{"compound": "Sr5Bi2OS", "space_group": "P4/mmm", "method": "HSE06", "calculated energy band gap [eV]": 1.45}
{"compound": "Y₆In₂CN", "space_group": "P4/mmm", "method": "GGA-PBEsol", "volume [Å³/atom]": 22.3}
{"compound": "Ba₄TeSI₂", "space_group": "P1̄", "method": "GGA-PBEsol", "volume [Å³/atom]": 38.4}
{"compound": "Al₃Y₃AgCuIn", "space_group": "P6̄", "method": "GGA-PBEsol", "volume [Å³/atom]": 20.5}
{"compound": "Ti₂Ag₃", "space_group": "I4/mmm", "system": "at 15 GPa", "method": "PET-OMat-S (machine-learned potential)", "volume [Å³/atom]": 15.7}
{"compound": "HgCdSTe", "space_group": "R3m", "method": "GGA-PBEsol", "incompressibility [GPa]": 48}
{"compound": "InNbO₄", "space_group": "P1̄", "method": "r2SCAN+rVV10", "remark": "doubtful: the cell isn't fully relaxed", "calculated energy band gap [eV]": 3.01}
{"compound": "hexagonal TaB₂", "method": "optB88-vdW", "volume [Å³/atom]": 9.3, "expt.": "volume 8.90 Å³/atom (diffraction)"}